formula & symmetry & case & method & remark & result & lab value \\
\hline
Ni3Cu4 & C2/m & - & PET-OMat-S (machine-learned potential) & - & volume 11.5 Å³ per atom & - \\
CuIn2S2Se2 & C2 & - & PBEsol & - & density of states within about 0.4 eV of the Fermi level 0.604 states/eV per atom & - \\
(001)-oriented SrPtGe surface & P213 & slab thickness = 6.6 Å & PBEsol & - & calculated band gap 0.00 eV & - \\
Rb2KAu3Bi2 & R-3m & Te substituting for Bi, 1 in 8 & HSE06 & - & calculated widest gap near the Fermi level 0.726 eV; calculated gap between filled and empty levels 0.000 eV & - \\
Cr2TiTa2C5 & R3m & vanadium at the Ti position, substituted fraction x = 1/4 & SevenNet-l3i5 (machine-learned potential) & not the ground state & substitution energy 1.07 eV & - \\
FePd2O6 & P-31m & two-dimensional (2D) nanosheet, 2 ML & r2SCAN+rVV10 & - & mean distance to the nearest neighbour 1.962 Å; height between the outermost atoms 6.069 Å; mean spacing of the layers 4.146 Å & - \\
Zr2Sn & P63/mmc & (10-10) surface, 8.7 Å film & LDA & - & work function 4.27 eV & - \\
PtSeO4 & Cmcm & - & SevenNet-0 (machine-learned potential) & - & volume 12.9 Å³ per atom & - \\
HgTlF6 & P-1 & two-dimensional (2D) nanosheet, number of layers: 1 & rev-vdW-DF2 & - & energy of formation -1.39 eV per atom & - \\
(110)-oriented pyrite sodium hyperoxide surface & - & slab thickness = 7.7 Å & r2SCAN & - & ionization potential 4.07 eV & - \\
Pt9ZnSn2 & P4/mmm & point defect V_Pt⁰ (site 3 of 4), 24-atom supercell & r2SCAN & - & mean outward shift of the defect site's first shell of neighbours -0.027 Å; largest shift of a host atom 0.051 Å & - \\
Na2GeSe3 & P21/c & - & r2SCAN & - & calculated widest gap near the Fermi level 2.173 eV; calculated gap between filled and empty levels 2.173 eV & band gap 2.6 eV (absorption edge in optical transmission) \\
MgZn3Ga2P2N8 & P1 & - & PBEsol & - & longitudinal speed of sound in a polycrystal 7.801 km/s; transverse speed of sound in a polycrystal 4.339 km/s; elastic Debye temperature 653.4 K & - \\
CsKS2 & Imm2 & - & r2SCAN & - & bulk modulus 13 GPa & - \\
RbGaH2 & Pnma & In substituting for Ga, 1 in 16 & HSE06 & - & calculated widest gap near the Fermi level 2.021 eV; calculated gap between filled and empty levels 2.021 eV & - \\
VGeO4 & I-4 & - & HSE06 & doubtful & calculated widest gap near the Fermi level 2.790 eV & - \\
Zn2GeSe4 & I-42d & - & PET-OMAD-S (machine-learned potential) & - & bulk modulus 36 GPa & - \\
La2Ti2SiO9 & C2/m & point defect Hf_La (19-fold site), substituted fraction x = 1/4 & mBEEF & doubtful: it includes the strain energy of another functional's geometry & substitution energy 2.22 eV & - \\
(100)-oriented SrMnGe surface & P4/nmm & slab thickness = 9.9 Å & PBEsol+DMFT & - & largest lasting moment of a d shell in the paramagnet 2.660 μB; largest instantaneous moment of a d shell 3.012 μB & - \\
(11-20)-oriented Co4Pd surface & R-3m & slab thickness = 5.1 Å & HSEsol & - & work function 4.48 eV & - \\
(101)-oriented YScAs surface & P4/nmm & slab thickness = 14.4 Å & HISS & doubtful: it includes the strain energy of another functional's geometry & surface energy 1.66 J/m² & - \\
Mg2Rh3Ge2 & R-3m & - & r2SCAN+SOC & - & density of states within about 0.2 eV of the Fermi level 0.444 states/eV per atom & - \\
Sn3Sb4 & P-43m & neutral Sb vacancy, 28-atom cell & PBEsol & - & mean outward shift of the defect site's first shell of neighbours -0.520 Å; largest shift of a host atom 0.545 Å & - \\
SrTa2O6 (strontium metatantalate) & - & (010)-cut slab, with a thickness of about 8 Å, orientation given in the ordered crystal's own axes & r2SCAN & - & calculated smallest direct gap 4.269 eV & - \\